DFT results

Crystal & Space group & Case & Functional & Remark & Result & measured \\
\hline
Zn6S3TeSe2 & C2 & - & DFT-PBEsol & - & mean atomic volume 22 Å³/atom & - \\
monoclinic Br$_3$Cl$_3$Cs$_2$Te & Cm, monoclinic & - & HSE12 & doubtful & average electron effective mass 0.57 m_0 & - \\
Heusler MnRh$_2$Sn & - & - & DFT-PBEsol & - & magnetic moment 1.2 μ_B/atom & saturation moment per atom = 0.775 μB (Heusler, 5 K) \\
tetragonal AsVZr & I4/mmm, tetragonal & - & DFT-PBEsol & - & elastic constant C$_{33}$ 274.9 GPa; elastic constant C$_{44}$ 81.53 GPa; Poisson's ratio (Hill) 0.311 & - \\
tetragonal Ti$_2$VZn & P4/mmm, tetragonal & - & rSCAN & - & DOS within ~0.2 eV of E$_F$ 1.357 states/eV per atom; average Fermi velocity 2.485 10⁵ m/s & - \\
α-tantalum hemicarbide & P-3m1, trigonal & (11-20) plane strained biaxially by +1.6% & DFT-HSE06 & doubtful & average Fermi velocity 4.326 10⁵ m/s & - \\
monoclinic O$_8$Sb$_2$SnSr & C2/m, monoclinic & - & r2SCAN+D3(BJ)-ATM & - & min. optical phonon freq. at Γ (imag. as negative) -48.40 cm⁻¹; mean electronic dielectric constant ε$_∞$ 3.561; directionally averaged long-wavelength refractive index 1.887 & - \\
Sr2MnPbTe4 & P2/m & - & PBEsol+SOC & - & maximum site-projected spin moment 4.349 μ_B; largest orbital moment magnitude on any atom 0.026 μ_B & - \\
Ra2ErMoO6 & Fm-3m & - & PBEsol+U & - & magnetic moment 0.3 μ_B/atom & - \\
rhombohedral ordered Mg$_{0.4}$Cd$_{0.6}$S & R3m, rhombohedral & - & DFT-r2SCAN & - & mean atomic volume 24 Å³/atom & - \\
rhombohedral MoO$_6$TiV$_2$ & R3, rhombohedral & - & DFT-r2SCAN & doubtful & mean atomic volume 10 Å³/atom & - \\
YAuP2 & I-4m2 & on the lattice of YNiP2 & DFT-r2SCAN & - & DOS within ~0.2 eV of E$_F$ 0.185 states/eV per atom; average Fermi velocity 6.528 10⁵ m/s; direction-averaged ω$_p$ 4.040 eV; ħω_p,ab 4.247 eV; intraband plasma energy for polarisation parallel to the c axis 3.590 eV; orientationally averaged ρλ figure of merit 23.63 10⁻¹⁶ Ω m² & - \\
Ca3Zn5O8 & P3m1 & - & DFT-PBEsol & - & direction-averaged hole mass m$_h$ (harmonic mean) 1.174 m_0; shear modulus (VRH average) 23.26 GPa; VRH-averaged elastic modulus E 65.12 GPa; elastic constant C$_{11}$ 150.2 GPa; elastic constant C$_{12}$ 86.68 GPa & - \\
Sn3Si6C & Imm2 & - & HSE03 & - & DOS within ~0.2 eV of E$_F$ 0.109 states/eV per atom & - \\
InAu2Bi & Pm & - & DFT-HSE06 & doubtful: it relaxed to a cell whose proportions differ from the given one's by over 8% & DOS within ~0.2 eV of E$_F$ 0.354 states/eV per atom; average Fermi velocity 9.570 10⁵ m/s & - \\
hexagonal AlB$_2$ (aluminum diboride) & P6/mmm, hexagonal & uniaxially strained by -1% along [0001] & MACE-MPA-0 (machine-learned potential) & - & mean atomic volume 8 Å³/atom & - \\
rhombohedral BaBiO3 & R-3 & +2.25% biaxial strain in the (11-20) plane & r2SCAN+rVV10 & - & average in-plane stress (tensile positive) 3.347 GPa & - \\
orthorhombic CN$_3$Ti$_3$V & Pmm2, orthorhombic & - & DFT-PBEsol & - & Debye temperature Θ$_D$ from the average sound velocity 952.3 K & - \\
NbMoSSe3 & P3m1 & - & HSE06+D3(BJ) & - & DOS within ~0.2 eV of E$_F$ 0.379 states/eV per atom & - \\
tetragonal MgScZr$_2$ & P4mm, tetragonal & - & MACE-MPA-0 (machine-learned potential) & - & shear modulus (VRH average) 31.02 GPa; VRH-averaged elastic modulus E 79.20 GPa; elastic constant C$_{11}$ 120.8 GPa; elastic constant C$_{12}$ 14.92 GPa; elastic constant C$_{13}$ 49.13 GPa; elastic constant C$_{33}$ 68.12 GPa & - \\
hexagonal GeSc$_2$Te & P6$_3$/mmc, hexagonal & uniaxial [11-20] strain of +3.6%, laterally clamped & MACE-MPA-0 (machine-learned potential) & without LO-TO splitting & top zone-centre optical mode 239 cm⁻¹ & - \\
Ca2CdO3 & P-3m1 & - & DFT-r2SCAN & without LO-TO splitting & top zone-centre optical mode 506 cm⁻¹ & - \\
orthorhombic As$_4$IrNiRu$_2$Sr$_2$ & C222, orthorhombic & (010) plane strained biaxially by -3.6% & r2SCAN+SOC & - & theoretical bandgap 0.0 eV & - \\
tetragonal CaPd$_2$Zr$_2$ & I4/mmm, tetragonal & - & DFT-r2SCAN & - & electrical resistivity at 300 K 26 μΩ cm & - \\
ThSi2-type yttrium disilicide & I4$_1$/amd, tetragonal & uniaxially strained by +1.5% along [100] & DFT-HSE06 & - & theoretical bandgap 0.0 eV & unstrained YSi2 (phase not stated): band gap = 0 eV (metallic, no gap) \\
tetragonal C$_4$Si$_3$Ti & P-4m2, tetragonal & - & GFN1-xTB (tight binding) & - & min. optical phonon freq. at Γ (imag. as negative) 152.1 cm⁻¹ & - \\
hexagonal CSiTi$_2$ & P6$_3$/mmc, hexagonal & (0001) plane strained biaxially by +1% & HISS & - & mean atomic volume 13 Å³/atom & - \\
monoclinic Br$_3$FH$_2$I$_3$Sc$_3$ & Cm, monoclinic & - & DFT (LDA) & doubtful & average electron effective mass 1.83 m_0 & - \\
tetragonal AlAs$_2$Ga$_2$P & I-4m2, tetragonal & - & OFR2 & - & mean atomic volume 22 Å³/atom & - \\
tetragonal As$_2$CaNi$_2$ & I4/mmm, tetragonal & in the unit cell of CaRu$_2$As$_2$ & DFT-r2SCAN & - & theoretical bandgap 0.0 eV & unstrained As2CaNi2 (I4/mmm): band gap = 0 eV (a metal, no gap) \\
PbSi4C5 & Imm2 & - & PET-OMat-S (machine-learned potential) & - & shear modulus (VRH average) 156.5 GPa; VRH-averaged elastic modulus E 363.0 GPa; Poisson's ratio (Hill) 0.160; polycrystalline longitudinal sound velocity 8.502 km s⁻¹; polycrystalline transverse sound velocity 5.410 km s⁻¹; Debye temperature Θ$_D$ from the average sound velocity 778.0 K & - \\
Ga2AlP2As & I-4m2 & -0.75% biaxial strain in the (001) plane & r2SCAN+D3(BJ) & - & ΔE vs. the undeformed cell 1.054 meV atom⁻¹; average in-plane stress (tensile positive) -1.075 GPa & - \\